Compound & Space group & Case & Functional & Remark & Result & observed \\
\hline
monoclinic MgNiTe4 & P21/c, #14 & (001) surface plane, 13.4 Å film & GGA-PBEsol & - & density of states within about 0.2 eV of the Fermi level 0.456 states/eV per atom & - \\
δ′-NbN & - & (10-10) surface plane, 10.3 Å film & revPBE & - & density of states within about 0.2 eV of the Fermi level 0.484 states/eV per atom & - \\
orthorhombic ZrMoS4 & Pmma, #51 & isolated sheet, 2 layers & PBE+D3(BJ) & - & density of states within about 0.2 eV of the Fermi level 0.545 states/eV per atom & - \\
NiAl & - & thin (110)-oriented layer, about 12 Å thick, with Fe for the outermost Al & WC & - & density of states within about 0.2 eV of the Fermi level 0.665 states/eV per atom; spin polarisation near the Fermi level -39.84 %; largest spin moment on one atom 3.029 μB & - \\
NbTa2O6 & P-3m1 & (10-10) surface, 6.3 Å film & r²SCAN & - & density of states within about 0.2 eV of the Fermi level 0.388 states/eV per atom & - \\
tetragonal PtBi2 & I4/mmm, #139 & (100) surface plane, 6.8 Å film & LDA & - & density of states within about 0.2 eV of the Fermi level 0.561 states/eV per atom & - \\
tetragonal MnFePdNi & P4mm, #99 & (110) surface plane, 7.6 Å film & PW91 & - & density of states within about 0.2 eV of the Fermi level 0.727 states/eV per atom; spin polarisation near the Fermi level -48.27 %; largest spin moment on one atom 4.232 μB & - \\
cubic CoCuAl & F-43m, #216 & (110) surface plane, 3.9 Å film & GGA-PBEsol & - & density of states within about 0.2 eV of the Fermi level 1.039 states/eV per atom & - \\
tetragonal BaSi2 & I41/amd, #141 & (110) surface plane, 8.3 Å film & r2SCAN+rVV10 & - & density of states within about 0.2 eV of the Fermi level 0.494 states/eV per atom & - \\
WMo & Cmmm & (100) surface, 4.7 Å film & GGA-PBE & - & density of states within about 0.2 eV of the Fermi level 1.971 states/eV per atom & - \\
trigonal TaNbC & P3m1, #156 & (11-20) surface plane, 4.7 Å film & GGA-PBEsol & - & density of states within about 0.2 eV of the Fermi level 0.809 states/eV per atom & - \\
orthorhombic ScCoSn & Fmmm, #69 & (110) surface plane, 9.1 Å film & GGA-PBE & - & density of states within about 0.2 eV of the Fermi level 0.817 states/eV per atom & - \\
monoclinic WMo2 & C2/m, #12 & (010) surface plane, 8.9 Å film & r²SCAN & - & density of states within about 0.2 eV of the Fermi level 0.807 states/eV per atom & - \\
rhombohedral TaNbC2 & R-3m, #166 & - & GGA-PBEsol & - & density of states within about 0.2 eV of the Fermi level 0.357 states/eV per atom & - \\
tetragonal LaIrGe3 & I4mm, #107 & (100) surface plane, 6.7 Å film & GGA-PBE & doubtful & density of states within about 0.2 eV of the Fermi level 0.363 states/eV per atom & - \\
WP2 & C2/m & (100) surface, 3.7 Å film & r²SCAN & doubtful & density of states within about 0.2 eV of the Fermi level 0.381 states/eV per atom & - \\
rhombohedral MoSiC2 & R3m, #160 & (11-20) surface plane, 6.2 Å film & GGA-PBE & - & density of states within about 0.2 eV of the Fermi level 0.345 states/eV per atom & - \\
B27 FeB & - & - & LDA & - & density of states within about 0.2 eV of the Fermi level 0.840 states/eV per atom; spin polarisation near the Fermi level -62.83 %; largest spin moment on one atom 1.336 μB & ordered moment = 1.1 μB (for Fe, 4 K, magnetisation) \\
orthorhombic TiTaNbMo3 & Cmm2, #35 & (010) surface plane, 4.5 Å film & GGA-PBE & - & density of states within about 0.2 eV of the Fermi level 1.048 states/eV per atom & - \\
rock-salt InP & Fm-3m & (110) surface, 9.7 Å film & GGA-PBEsol & - & density of states within about 0.2 eV of the Fermi level 0.541 states/eV per atom & - \\
Cu & - & (001) film, about 11 Å thick & WC & - & density of states within about 0.2 eV of the Fermi level 0.339 states/eV per atom & - \\
hexagonal TaN & P63/mmc, #194 & (10-10) surface plane, 10.0 Å film & r2SCAN+rVV10 & - & density of states within about 0.2 eV of the Fermi level 0.342 states/eV per atom & - \\
WC-type MoN & P-6m2 & (11-20) surface, 12.8 Å film & WC & - & density of states within about 0.2 eV of the Fermi level 0.575 states/eV per atom & - \\
NbW2Mo & Imm2 & (010) surface, 4.5 Å film & GGA-PBE & - & density of states within about 0.2 eV of the Fermi level 1.246 states/eV per atom & - \\